First-principles data

ZrPtIn (P-62m) was studied in SOGGA, where its elastic stiffness constant C33 equals 187.6 GPa, its elastic stiffness constant C44 equals 88.74 GPa, its Poisson's ratio νH in the Hill approximation equals 0.312, its polycrystalline longitudinal sound velocity equals 4.651 km/s, its isotropic aggregate VS equals 2.433 km/s and its Debye temperature from elastic constants equals 303.8 K.
FrAgCu2Se2 (C2/m) (-2% biaxial strain in the (010) plane) was studied in DD-PBE0, where its calculated band gap equals 3.11 eV.
Within DFT-r2SCAN, Zn6S5Te (Cm) is found to have an electron effective mass of 0.18 m₀.
Within rMS-RPBEl, V5Al (Cmmm) (at 20 GPa) is found to have a near-Fermi-level density of states (DOS, window half-width ≈ 0.2 eV) of 0.980 states/eV per atom.
Within DFT-HSE06, SiC (P6_3/mmc) is found to have a calculated band gap of 0.00 eV. Experimentally, SiC (4H, P63mc) has a band gap of 3.26 eV (below 5 K).
Within r2SCAN+D3(BJ)-ATM, Zn2AlBiO6 (R3) (remark: doubtful: it includes the strain energy of another functional's geometry) is found to have a formation enthalpy of -1.79 eV per atom.
Ag2TeI6 (R-3) was studied in HSE06+D3(BJ), where its bulk elastic modulus equals 21 GPa.
Within AM05, Ag3Sb11 (Cm) is found to have a volume of 33.3 A^3/atom.
La2MnCo3Ge4 (C222) was studied in HSEsol, where its near-Fermi-level density of states (DOS, window half-width ≈ 0.4 eV) equals 0.239 states/eV per atom, its spin polarisation in the vicinity of the Fermi level equals -3.66 % and its largest local magnetic moment (spin contribution) equals 4.102 μB.
Sb2O5 (Fdd2) (+2% biaxial strain in the (001) plane) was studied in DFT-r2SCAN (remark: without LO-TO splitting), where its ω_max(Γ) equals 896 cm^-1.
Within PBE0, K2ZrCl2I4 (C2/m) (remark: without LO-TO splitting) is found to have an ω_max(Γ) of 314 cm^-1.
Rb2Cs2OBr2 (I4/mmm) was studied in BLYP+D3, where its formation enthalpy equals -1.98 eV per atom.
Within r2SCAN+D3(BJ), Li3VO4 (I-42m) is found to have a calculated band gap of 4.45 eV. Experimentally, Li3VO4 (Pmn21) has an optical gap of 3.87 eV (single crystal, UV-visible transmission edge).
Within DFT-r2SCAN, CsKBe2Br6 (Cm) (-0.75% biaxial strain in the (100) plane) is found to have a volume of 32.0 A^3/atom.
Within PBEsol+DMFT, SrRuFeB2 (I-4m2) is found to have a largest paramagnetic-state d-shell local moment at long times of 1.155 μB, a max. d-shell μ_inst of 1.962 μB and a quasiparticle mass renormalisation of 2.728.
Within DFT-PBEsol, Ti4MoWC4 (Pm) (+0.75% biaxial strain in the (001) plane) (remark: without LO-TO splitting) is found to have an ω_max(Γ) of 699 cm^-1.